Simulation summary

With PBE+D3(BJ), we obtain for ordered Ga0.5Al0.5As0.25P0.75 (Fmm2, No. 42) a volume per atom of 21 Å^3/atom.
With PBEsol, we obtain for Te8S (C2) a volume per atom of 31 Å^3/atom.
Calculations on Ge2SnTiO6 (Pmm2, No. 25) with PBE yield a volume per atom of 14 Å^3/atom.
With PET-MAD-S 1.6 (machine-learned potential), we obtain for ordered Zr0.25Hf0.75Si (Pm, No. 6) (at 2 GPa) a volume per atom of 17 Å^3/atom.
With PBE, we obtain for alpha-Sn (Fd-3m) a volume per atom of 37 Å^3/atom. As measured, Sn (Fd-3m) has a volume of 34.19 Å³/atom (diffraction).
Calculations on copper(I) chromite (C2/m, No. 12) (+2.4% uniaxial strain along [001]) with PET-OMat-S (machine-learned potential) yield a volume per atom of 12 Å^3/atom. As measured, unstrained CuCrO2 (R-3m) has a volume of 10.91 Å³/atom (diffraction).
Calculations on ordered Hf0.25Ti0.25Zr0.5S2 (C2/m, No. 12) with r²SCAN yield a volume per atom of 23 Å^3/atom.
With rev-vdW-DF2, we obtain for stannous telluride (Cmcm, No. 63) a volume per atom of 32 Å^3/atom. When SnTe (Fm-3m) is measured, the volume is 31.45 Å³/atom (diffraction).
With MACE-MPA-0+D3(BJ) (machine-learned potential), we obtain for ordered Hf0.25Zr0.75O2 (Pmmm, No. 47) a volume per atom of 13 Å^3/atom.
Calculations on α-cristobalite silicon(IV) oxide with PBEsol yield a volume per atom of 15 Å^3/atom. In the lab, SiO2 (P41212) shows a volume of 14.11 Å³/atom (10 K, diffraction).
Calculations on ordered In0.75Ga0.25N (P63mc, No. 186) with GFN1-xTB (tight binding) yield a volume per atom of 16 Å^3/atom.
Calculations on ordered W0.75Mo0.25Si2 (C2/m, No. 12) with PBE yield a volume per atom of 14 Å^3/atom.